First-principles data

lautite (CuAsS)
functional: DFT (PBEsol)
ΔEf: -0.18 eV per atom
measured: formation enthalpy = -64.3 kJ/mol, or -0.222 eV per atom (at 298 K, by electromotive force measurements)

Sc4Ir2CoNi [C2/m]
functional: HSE06 hybrid DFT
density of states within about 0.4 eV of the Fermi energy: 0.444 states/eV per atom

magnesium orthogermanate (Mg2GeO4) [Imma]
functional: r²SCAN+D3(BJ)-ATM
ΔEf: -2.55 eV per atom

SnSSe [P63mc], freestanding sheet, 4 layers
functional: LAK
hole conductivity effective mass (directional harmonic mean): 0.450 m_e

CuPdAu7 [P312]
functional: rMS-RPBEl
density of states within about 0.4 eV of the Fermi energy: 0.321 states/eV per atom
enthalpy of mixing ΔH_mix from the P-31m end members Pd2Au7 and Cu2Au7: -5.028 meV atom⁻¹

K2HgGeSe4 (100) surface [I-42m], 4.0 Å film
functional: HISS
CBM depth below vacuum: 3.03 eV

CdI2-type palladium ditelluride, point defect Cr_Pd, 1 in 9
functional: HSE06 hybrid DFT
density of states within about 0.4 eV of the Fermi energy: 0.350 states/eV per atom
near-EF spin polarization: 4.75 %
cell spin magnetic moment: 3.278 μB
largest atomic spin magnetic moment: 3.406 μB

TaMoSiC3 [P3m1]
functional: DFT (PBEsol)
density of states within about 0.4 eV of the Fermi energy: 0.478 states/eV per atom

Ni6Sb [P4/mmm], neutral Sb-on-Ni antisite (site 1 of 3), 28-atom cell
functional: r2SCAN meta-GGA
density of states within about 0.4 eV of the Fermi energy: 0.928 states/eV per atom
near-EF spin polarization: -48.86 %
cell spin magnetic moment: 8.707 μB
largest atomic spin magnetic moment: 0.701 μB

TiGe (001) surface [Cmcm], 5.5 Å film
functional: PBEsol+DMFT
largest persistent d-electron local moment in the paramagnet: 0.194 μB
largest equal-time local magnetic moment of any d shell: 1.650 μB
quasiparticle mass enhancement: 1.211

Ba2MgN6Ge6O6 [R-3]
functional: r2SCAN meta-GGA
cell volume per atom: 14.7 Å^3/atom

Sr2PtNi3Sb4 [P-4m2]
functional: PBEsol+DMFT
largest persistent d-electron local moment in the paramagnet: 0.142 μB
largest equal-time local magnetic moment of any d shell: 0.956 μB